Computed values

formula	symmetry	system	functional	remark	result	measured
antifluorite Rb2Se	Fm-3m	-	GW (G0W0@PBE)	-	calculated band gap 3.30 eV	-
In2TeSe	R3m	at 2 GPa	r2SCAN+rVV10	-	volume 30.6 Å³/atom	-
ZrSSe	P-3m1	-	rev-vdW-DF2	-	bulk modulus 35 GPa	-
Zr3HfSe8	P-43m	-	HSE06@PBE	-	calculated band gap 1.53 eV	-
Th2SbN2	I4/mmm	-3% biaxial strain in the (001) plane, other dimensions held	DFT-PBEsol	without LO-TO splitting	highest zone-center phonon 599 cm-1	-
GaAlHgSe4	I-4	-	HSEsol	-	calculated smallest direct gap 2.185 eV	-
NbHfCN	P4/mmm	-	DFT-PBEsol	-	density of states within about 0.2 eV of the Fermi level 0.349 states/eV per atom; mean Fermi velocity 7.995 10⁵ m/s	-
cubic TiSrO3	-	+0.8% uniaxial strain along [110]	GW (G0W0@PBE)	-	calculated band gap 3.27 eV	unstrained TiSrO3 (Pm-3m): band gap 3.2 eV (bulk)
Mo2HfCN2	P3m1	-	PET-OMat-S (machine-learned potential)	-	shear modulus (Hill average) 86.52 GPa; Young's modulus (Hill average) 235.3 GPa; elastic constant C11 455.2 GPa; elastic constant C12 178.4 GPa; elastic constant C13 216.3 GPa; elastic constant C33 381.4 GPa	-
Ga4B2N3P3	P3m1	-	r2SCAN+rVV10	-	density of states within about 0.4 eV of the Fermi level 0.144 states/eV per atom	-
PdMnTe2	P-3m1	-0.5% uniaxial strain along [0001]	DFT (LDA)	-	magnetic moment 0.86 μB/atom	-
GeSi4C4Sn	P3m1	at 6 GPa	rev-vdW-DF2	-	density of states within about 0.2 eV of the Fermi level 0.193 states/eV per atom	-
InN	F-43m	-	GFN1-xTB (tight binding)	without LO-TO splitting	highest zone-center phonon 425 cm-1	InN (F-43m): highest zone-centre phonon 457 cm⁻¹ (film, Raman scattering)
VOF3	P21/c	-1.5% biaxial strain in the (010) plane	DFT (LDA)	-	hole mass (harmonic mean over directions) 5.958 m_e	-
Fe2Sc3Si3	Cmcm	+1.12% shear strain between [100] and [010]	PET-OMat-S (machine-learned potential)	-	energy relative to the unstrained cell 0.537 meV/atom; shear stress 1.010 GPa	-
ZnMgF4	Cmmm	-0.75% biaxial strain in the (001) plane	DFT (LDA)	-	longest distance from Mg to its first shell of neighbours 1.976 Å	-
γ-Si3N4	Fd-3m	-	PBE+D3(BJ)	-	energy relative to the P63/m structure 80.63 meV/atom	-
Zn2Cd2S3Se	P3m1	+1.2% uniaxial strain along [1-100]	DFT-PBEsol	-	mean transverse strain -0.383 %	-
Cu2ZnTiS4	I-42m	-	DFT-r2SCAN	-	volume 18.8 Å³/atom	-
SnCdGe2O7	C2	-1% uniaxial strain along [100]	HSE06@PBE	-	calculated band gap 3.62 eV	-
Mn3GeO4	Cm	-	DFT-PBE	-	density of states within about 0.2 eV of the Fermi level 0.366 states/eV per atom; spin polarisation near the Fermi level -3.33 %; largest spin moment on one atom 4.594 μB	-
PbGe9	Cm	-	GFN1-xTB (tight binding)	-	density of states within about 0.2 eV of the Fermi level 0.043 states/eV per atom	-
Rb2GeSe3	C2/m	-	DFT-PBEsol	-	electron effective mass 0.94 m_e	-
moissanite-6H (SiC)	-	+1% biaxial strain in the (0001) plane	GFN1-xTB (tight binding)	-	hole mass (harmonic mean over directions) 0.885 m_e; energy relative to the unstrained cell 3.404 meV/atom; mean in-plane stress, positive in tension 4.753 GPa	unstrained SiC (6H, P63mc): hole mass 1 m_e (single overall value)